We ran LDA on Hg2TiSe4 (C2) and found that its atomic volume is 26 Å^3/atom.
We ran PBE0@PBE on W3MoS8 (Cm) and found that its theoretical energy band gap is 2.0 eV. When Mo0.25W0.75S2 (alloy, P63/mmc) is measured, the optical gap is 1.9 eV (1 layer, reflectance contrast at room temperature).
When a 2D sheet of NbSe2 (P6_3/mmc) (1L) is calculated with PBE+D3(BJ), the cleaving energy is 0.6 J/m2.
We ran LDA (VWN) on MnP-type PtSi (001) (d_slab = 12.0 Å) (remark: doubtful: it includes the strain energy of another functional's geometry) and found that its E_surf is 1.8 J/m2.
We ran PBEsol on a (100)-oriented film of Ta2Ga3 (around 10 Å thick, {310} surface in the parent cubic setting) and found that its average DOS within approximately ±0.2 eV of the Fermi level is 0.581 states/eV per atom.
We ran PBEsol on a 2D sheet of HfPtSe4 and found that its ionization potential (IP) is 5.2 eV.
We ran PBE+D3(BJ) on a 2D sheet of Ga2TeSe (P-3m1) (number of layers: 3) and found that its average distance from each atom to its closest neighbor is 2.518 Å, its thickness d from the bottommost to the topmost atom is 21.18 Å and its average layer spacing d_avg is 8.132 Å.
We ran PBE+D3(BJ) on Hf2ZrS6 (C2/m) and found that its theoretical E_g^dir is 0.843 eV.
We ran r²SCAN+D3(BJ) on ScHO2 (Cmc21) and found that its atomic volume is 10 Å^3/atom.
We ran PBEsol on GaAs (110) (d_slab = 8.1 Å) and found that its theoretical E_g^dir is 1.218 eV. In the lab, bulk GaAs (F-43m) shows a band gap of 1.42 eV (300 K, bulk).
We ran PBE on Ru2GaP (001) (P2_1) (d_slab = 9.7 Å) and found that its average distance from each atom to its closest neighbor is 2.372 Å, its film thickness measured between the outermost atomic centers is 8.105 Å and its shortest interatomic contact is 2.294 Å.
We ran HSE06@PBE on the (10-10) surface of wurtzite ZnS (P63mc) (9.8 Å film) and found that its EA is 3.3 eV. Measurements on ZnS (cubic, F-43m) find an electron affinity of 3.9 eV (298 K).
When Hg4ZnS5 (11-20) (R3m) (d_slab = 4.2 Å) is calculated with HSE06+D4, the EA is 4.0 eV.
We ran PET-MAD-S 1.6 (machine-learned potential) on BaSr2Pt3Sb3 (R32) and found that its atomic volume is 28 Å^3/atom.
We ran PBE on RuRh (R-3m) and found that its atomic volume is 14 Å^3/atom.
When the (010) surface of Fe3Co (Cmmm) (5.9 Å film) is calculated with PBE, the average DOS within approximately ±0.2 eV of the Fermi level is 0.924 states/eV per atom, the electron spin polarization in an energy window around E_F is -45.00 % and the maximum local spin moment is 2.625 μB.